Calculated properties

We ran r2SCAN meta-GGA on Nb12Ga3Sb (Pmmm) and found that its density ρ is 8.55 g cm⁻³, its E_hull (compound itself excluded from the hull) is 44 meV per atom, its cohesive energy of the solid is 5.75 eV per atom and its D(EF) is 1.30 per eV per atom.
We ran HSE06 hybrid DFT on SSb2Te2 (No. 166) and found that its calculated Eg^dir is 0.45 eV.
We ran r2SCAN meta-GGA on Y2CuSi3 (Fmmm) and found that its volume is 18.7 Å^3/atom.
We ran r²SCAN+rVV10 on a (101)-oriented La2Rh3Sn5 surface (No. 72) and found that its work function φ is 4.07 eV.
Experiment gives O3SrZr (Pnma) a density of 5.48 g/cm³. When O3SrZr (No. 62) is calculated with DFT (PBEsol), the density ρ is 5.51 g cm⁻³ and the E_hull (compound itself excluded from the hull) is -34 meV per atom.
When a (011)-oriented Ga3GeV12 surface (No. 47) is calculated with r2SCAN meta-GGA, the work function φ is 4.21 eV.
We ran r²SCAN+rVV10 on MoRuV2 (No. 225) and found that its density ρ is 9.09 g cm⁻³, its E_hull (compound itself excluded from the hull) is -26 meV per atom, its cohesive energy of the solid is 5.95 eV per atom and its D(EF) is 0.35 per eV per atom.
When AlAsCdSe (No. 29) is calculated with r2SCAN meta-GGA, the electron effective mass in the lightest direction is 0.13 m_e, the electron effective mass in the heaviest direction is 0.15 m_e, the interband spacing to the next-higher band at the electron band edge is 0.66 eV, the smallest splitting between the lowest and next conduction bands near the conduction band minimum is 0.57 eV, the energy separation between the CBM and the opposite-spin conduction band edge is 0.00 eV and the smallest principal effective mass of holes is 0.42 m_e.
We ran r²SCAN+rVV10 on In2MgS2Se2 (No. 166) and found that its ΔHf is -0.99 eV per atom.
We ran r2SCAN meta-GGA on Ba5N6Ti2 (No. 2) and found that its shear modulus is 31 GPa and its Young's modulus E is 81 GPa.
Measurements on Cu2Se4SnZn (I-4) find a band gap of 0.93 eV (tetragonal (kesterite or stannite), 300 K, spectroscopic ellipsometry). When kesterite Cu2Se4SnZn (No. 82) is calculated with HSE06 hybrid DFT, the calculated energy gap is 0.88 eV.
Experimentally, AlF3 (R-3c) has a band gap of 11.0 eV (approximate value). When ReO3-type AlF3 is calculated with TASK, the calculated energy gap is 11.57 eV.
When a (110)-oriented Ge3NiSr2 surface (No. 69) (non-spin-polarized) is calculated with r2SCAN meta-GGA, the γ_surf is 0.85 J/m^2.
When Bi2S5Sr2 (No. 164) is calculated with r2SCAN meta-GGA, the optical dielectric constant calculated with r2SCAN is 7.15.
Measurements on Cd3ZnO4 (alloy, Fm-3m) find an optical gap of 2.8 eV. We ran HSE06 hybrid DFT on Cd3ZnO4 (Pmn21) and found that its calculated Eg^dir is 1.31 eV and its calculated Eg^SOC is 1.30 eV.
When Ba7SrAl16O32 (P1) is calculated with r2SCAN meta-GGA, the density ρ is 4.01 g cm⁻³, the E_hull (compound itself excluded from the hull) is 7 meV per atom and the cohesive energy of the solid is 6.26 eV per atom.
When Sr2Ga (Pnma) is calculated with r²SCAN+rVV10, the volume is 39.3 Å^3/atom.
When PtS2 (P-3m1) is measured, the density is 7.66 g/cm³ (298 K). When 1T-PtS2 is calculated with rev-vdW-DF2, the density ρ is 7.86 g cm⁻³ and the E_hull (compound itself excluded from the hull) is -103 meV per atom.
Experimentally, CsCuO (Cmcm) has a volume of 25.60 Å³/atom (diffraction). When CsCuO (Cmcm) is calculated with r²SCAN+rVV10, the volume is 25.2 Å^3/atom.
Experimentally, BNNb2 (Cmcm) has a density of 7.85 g/cm³ (orthorhombic, powder, X-ray density, nitrogen-deficient BNNb2(1-x), X-ray diffraction). When BNNb2 (No. 63) is calculated with r2SCAN meta-GGA, the density ρ is 7.92 g cm⁻³, the E_hull (compound itself excluded from the hull) is 33 meV per atom, the cohesive energy of the solid is 7.02 eV per atom and the D(EF) is 0.26 per eV per atom.
When a (112)-oriented B4Ta2V surface (No. 71) is calculated with DFT (PBEsol), the γ_surf is 3.12 J/m^2.
When a (001)-oriented Sc2Te surface (No. 62) is calculated with r²SCAN+rVV10, the work function φ is 3.64 eV.
When Cu2Y (No. 74) is calculated with r2SCAN meta-GGA, the incompressibility is 87 GPa.
When a (001)-oriented Cr2GaMn3 surface (No. 123) is calculated with r2SCAN meta-GGA, the Ead of H using r²SCAN is -0.339 eV, the adsorption energy of CO calculated with the r²SCAN functional is -1.40 eV and the difference in adsorption energy (H minus CO) at the r2SCAN level is 1.06 eV.